scandium orthoaluminate (ScAlO₃) in R3̄ was studied in DFT-r2SCAN (remark: without LO-TO splitting), where its highest-frequency Γ mode without LO–TO splitting equals 711 1/cm.

Within DFT-HSE06, Ta₂MgN₄ in Cmcm (remark: without LO-TO splitting) is found to have a highest-frequency Γ mode without LO–TO splitting of 891 1/cm.

Within DFT-HSE06, orthoenstatite-type magnesium metagermanate (remark: without LO-TO splitting) is found to have a highest-frequency Γ mode without LO–TO splitting of 928 1/cm. In experiments on it, the highest zone-centre phonon is 903 cm⁻¹ (powder, micro-Raman spectroscopy).

Within DFT-r2SCAN, double perovskite tricalcium tungstate (remark: without LO-TO splitting) is found to have a highest-frequency Γ mode without LO–TO splitting of 812 1/cm. Experiment gives Ca3WO6 (P21/c) a highest zone-centre phonon of 811 cm⁻¹ (powder, Raman).

lithium cadmium borate (LiCdBO₃) in P1̄ was studied in r2SCANh (remark: without LO-TO splitting), where its highest-frequency Γ mode without LO–TO splitting equals 1280 1/cm.

palmierite-type barium orthovanadate was studied in DFT-r2SCAN (remark: without LO-TO splitting), where its highest-frequency Γ mode without LO–TO splitting equals 872 1/cm.

DyAsO4 in I41/amd was studied in r2SCANh (remark: without LO-TO splitting), where its highest-frequency Γ mode without LO–TO splitting equals 910 1/cm. Experiment gives it a highest zone-centre phonon of 893 cm⁻¹ (polarised Raman).

TiCa₆O₈ in Fm3̄m was studied in r2SCANh (remark: without LO-TO splitting), where its highest-frequency Γ mode without LO–TO splitting equals 600 1/cm.

perovskite VYO₃ in Pnma was studied in r2SCAN+U (remark: without LO-TO splitting), where its highest-frequency Γ mode without LO–TO splitting equals 663 1/cm.

Within DFT-r2SCAN, BeY₂O₄ in Pnma (remark: without LO-TO splitting) is found to have a highest-frequency Γ mode without LO–TO splitting of 1084 1/cm.

Within DFT-r2SCAN, MgTe₂O₅ in Pbcn (remark: without LO-TO splitting) is found to have a highest-frequency Γ mode without LO–TO splitting of 816 1/cm.

pyrochlore gadolinium stannate was studied in DFT-r2SCAN (remark: without LO-TO splitting), where its highest-frequency Γ mode without LO–TO splitting equals 733 1/cm. Measurements on Gd2Sn2O7 (Fd-3m) find a highest zone-centre phonon of 741 cm⁻¹ (Raman).

Within DFT-r2SCAN, MnLi₂SiS₄ in I4̄ (remark: without LO-TO splitting) is found to have a highest-frequency Γ mode without LO–TO splitting of 503 1/cm.

magnesium scandium sulfide thiospinel was studied in DFT-r2SCAN (remark: without LO-TO splitting), where its highest-frequency Γ mode without LO–TO splitting equals 363 1/cm.

Within DFT-r2SCAN, Mg2Ge3O8 in P4332 (remark: without LO-TO splitting) is found to have a highest-frequency Γ mode without LO–TO splitting of 782 1/cm.

lithium zinc orthogermanate (Li₂ZnGeO₄) in Pc was studied in r2SCAN+rVV10 (remark: without LO-TO splitting), where its highest-frequency Γ mode without LO–TO splitting equals 754 1/cm.

In₂SiSe in I4̄2d was studied in r2SCANh (remark: without LO-TO splitting), where its highest-frequency Γ mode without LO–TO splitting equals 363 1/cm.

Within r2SCAN+rVV10, chalcopyrite LiInSe2 in I-42d (remark: without LO-TO splitting) is found to have a highest-frequency Γ mode without LO–TO splitting of 359 1/cm.

Within r2SCANh, lithium niobite (LiNbO₂) (remark: without LO-TO splitting) is found to have a highest-frequency Γ mode without LO–TO splitting of 730 1/cm.

Within r2SCANh, beta-HfB₂O₅ (remark: without LO-TO splitting) is found to have a highest-frequency Γ mode without LO–TO splitting of 1171 1/cm.

hafnium zirconate (HfZrO₄) in P2₁ was studied in DFT-r2SCAN (remark: without LO-TO splitting), where its highest-frequency Γ mode without LO–TO splitting equals 733 1/cm.

Within r2SCANh, LiNO3 in R-3c (remark: without LO-TO splitting) is found to have a highest-frequency Γ mode without LO–TO splitting of 1443 1/cm. As measured, it has a highest zone-centre phonon of 1385 cm⁻¹ (single crystal, polarized Raman spectroscopy).

Within r2SCANh, rock-salt calcia (remark: without LO-TO splitting) is found to have a highest-frequency Γ mode without LO–TO splitting of 289 1/cm. Experiment gives it a highest zone-centre phonon of 311 cm⁻¹.

Within r2SCAN0, Sr2Sc2(B2O5)(BO3)2 in P-1 (remark: without LO-TO splitting) is found to have a highest-frequency Γ mode without LO–TO splitting of 1409 1/cm.

Within DFT-r2SCAN, Mg₂CaF₆ in P4₂/mnm (remark: without LO-TO splitting) is found to have a highest-frequency Γ mode without LO–TO splitting of 549 1/cm.

CaBa₃O₄ in Amm2 was studied in PBE0 (remark: without LO-TO splitting), where its highest-frequency Γ mode without LO–TO splitting equals 331 1/cm.

Within HSEsol, InAsS3 in Cmc21 (remark: without LO-TO splitting) is found to have a highest-frequency Γ mode without LO–TO splitting of 356 1/cm.

Within DFT-r2SCAN, HgAl2S4 in I-4 (remark: without LO-TO splitting) is found to have a highest-frequency Γ mode without LO–TO splitting of 455 1/cm.

Within HSEsol, Mg2HgTe3 in Imm2 (remark: without LO-TO splitting) is found to have a highest-frequency Γ mode without LO–TO splitting of 257 1/cm.

beta-dibarium titanate was studied in DFT-r2SCAN (remark: without LO-TO splitting), where its highest-frequency Γ mode without LO–TO splitting equals 774 1/cm.

Within DFT-r2SCAN, ZnNa₂GeO₄ in Pc (remark: without LO-TO splitting) is found to have a highest-frequency Γ mode without LO–TO splitting of 776 1/cm.

Within DFT-r2SCAN, CaMg₃C₄O₁₂ in R3̄ (remark: without LO-TO splitting) is found to have a highest-frequency Γ mode without LO–TO splitting of 1463 1/cm.